DFT results

## W2SSeTe2 (P3m1), at 0.5 GPa
LDA results
volume: 20.6 Å³/atom

## simple cubic As
r2SCAN results
remark: doubtful
density of states within about 0.2 eV of the Fermi level: 0.381 states/eV per atom

## ZnAlPS (R3m)
PET-OMAD-S (machine-learned potential) results
energy of formation: -0.71 eV/atom

## PbO, 2D sheet
HSE03 results
ionization energy: 5.14 eV

## Fe2CoPt2Ni3 (Pmm2)
EAM (force field) results
bulk modulus: 181 GPa

## HfMo (P-6m2)
PBEsol results
theoretical band gap: 0.00 eV

## Na3ScI6 (Fm-3m), at p = 3 GPa
PBE results
lattice constant a: 11.36 Å
density: 3.969 g/cm³
mean distance to the nearest neighbour: 3.046 Å
shortest distance from Na to its first shell of neighbours: 2.886 Å
longest distance from Na to its first shell of neighbours: 4.016 Å
change in volume: -13.83 %

## Mg4Zn3O7 (Imm2), +3% biaxial strain in the (010) plane
PBE results
volume: 10.2 Å³/atom

## HfTiO2 (R-3m)
PBEsol results
volume: 10.5 Å³/atom

## WTeO6 (P4/mmm)
PBE results
density: 6.038 g/cm³
mean distance to the nearest neighbour: 1.911 Å
lattice constant a: 3.828 Å
mean distance from the Te site to its 6 nearest neighbours: 1.915 Å

## Cu2SSe (P3m1), at p = 15 GPa
PET-OMat-S (machine-learned potential) results
volume: 16.1 Å³/atom

## LiFeN (P63mc), -0.75% [0001] uniaxial strain
MACE-MPA-0 (machine-learned potential) results
remark: doubtful: it relaxed to a cell whose proportions differ from the given one's by over 8%
lowest optical phonon at the zone centre (negative if imaginary): 39.61 cm⁻¹

## Y4Pd4InBi (P4/m), constrained to the Y4Pd4AlBi lattice
AM05 results
theoretical band gap: 0.00 eV

## Na3Cr2FeO6 (C2/m)
PBE+U results
net moment: 0.00 μB/atom

## In4Al2B2Sb3As5 (P1)
PET-OMAD-S+D3(BJ) (machine-learned potential) results
remark: without LO-TO splitting
top optical phonon: 570 cm-1

## HfCr2N3 (I4/mmm), on the lattice of HfTi2N3
PBE results
theoretical band gap: 0.00 eV

## CaB6 (Pm-3m)
LDA results
volume: 9.8 Å³/atom
measured: volume 10.17 Å³/atom (diffraction)

## LiOH (P4/nmm), +1% biaxial strain in the (001) plane
PBE+D3(BJ) results
theoretical smallest direct gap: 4.329 eV

## KTaS3 (R3m), at p = 4 GPa
PBEsol results
volume: 21.4 Å³/atom

## PbSnCS (R3m)
LDA results
volume: 23.4 Å³/atom

## KGe3P3 (Pmc21)
PBE results
mean electron mass: 0.49 m_e

## Cu4As2S (P4/mmm)
PET-OMat-S (machine-learned potential) results
energy of formation: 0.23 eV/atom

## SnGeN2 (Ima2), shear strain of +1.2% between the [001] and [100] directions
PET-MAD-S 1.6 (machine-learned potential) results
energy relative to the unstrained cell: 0.309 meV/atom
shear stress: 0.616 GPa

## KNaCl2 (P-3m1), (0001) plane strained biaxially by +0.75%
PBE results
remark: without LO-TO splitting
top optical phonon: 195 cm-1